Computed values

| crystal | symmetry | functional | energy of formation [eV/atom] | experimental value |
|---|---|---|---|---|
| KGaP2 | P2_12_12_1 | HSE06 hybrid DFT | -0.52 | - |
| ordered HfGe0.125Si0.875 | Pm | r2SCAN meta-GGA | -0.83 | - |
| rock-salt HfC | Fm-3m | DFT (PBEsol) | -0.99 | formation enthalpy -55 kcal/mol (cubic face-centered) |
| NiTi11O24 | C2/m | r2SCAN+U | -3.06 | - |
| Hf2NbC3 | P6_3mc | r2SCAN meta-GGA | -0.88 | - |
| Mg2Pt13Ag5 | R-3m | r2SCAN meta-GGA | -0.27 | - |
| BaSr2TiO5 | P4/ncc | r2SCAN+U | -3.25 | - |
| CsSrRu2Rh2As4 | P-4m2 | r2SCAN meta-GGA | -0.77 | - |
| Ta3Be2Si | Pnma | r2SCAN meta-GGA | -0.49 | - |
| Mg26BeO27 | Fm-3m | r2SCAN+rVV10 | -2.99 | - |
| Ag47BiS24 | Amm2 | r2SCANh | -0.14 | - |
| Zr7O2N6 | P6_3/mmc | r2SCAN meta-GGA | -2.25 | - |
| NiPt | I4_1/amd | r2SCAN meta-GGA | -0.09 | NiPt (P4/mmm): formation enthalpy -19 kJ/mol (298 K, calorimetry) |
| SrCaHg2O4 | R-3m | r2SCAN meta-GGA | -1.87 | - |
| CsRbLaPd5As2 | Cmcm | r2SCAN meta-GGA | -0.69 | - |
| Rb3Rh2I9 | P6_3/mmc | vdW-DF-cx | -0.79 | - |
| LaCeAl2O6 | R32 | r2SCAN+U | -3.70 | - |
| Lu4Al2C5 | P2/m | r2SCAN meta-GGA | -0.51 | - |
| SrGa2Se4 (strontium selenogallate) | Fddd | r2SCAN meta-GGA | -1.24 | - |
| NiPtTe4 | P2/m | r2SCAN+rVV10 | -0.33 | - |
| Zr3Ta2N6 | P-3m1 | r2SCAN meta-GGA | -1.50 | - |
| LuHf2Pt3Sn2Bi | Imm2 | r2SCAN meta-GGA | -1.06 | - |
| Na2LiPd2 | I4/mmm | r2SCAN meta-GGA | -0.15 | - |
| SrRh3O6 | C2/m | r2SCAN meta-GGA | -1.39 | - |
| Ba2LuZrHO5 | Pmc2_1 | r2SCAN meta-GGA | -3.15 | - |
| Y12Co4H | P1 | r2SCAN meta-GGA | -0.09 | - |
| Ge4As2Te | R-3m | r2SCAN+D4 | 0.13 | - |
| RbRh2Sb2 | I4/mmm | r2SCAN+rVV10 | -0.53 | - |
| Rb4Hf2B7N7F12 | P3 | r2SCAN meta-GGA | -2.65 | - |
| Cs8(NO2)(N3)7 | Pc | r2SCAN meta-GGA | -0.29 | - |
| CuMg15Ni16O32 | I4/mmm | r2SCAN+U | -2.08 | - |
| Cr5B4 | P4_2/mmc | r2SCAN meta-GGA | -0.33 | - |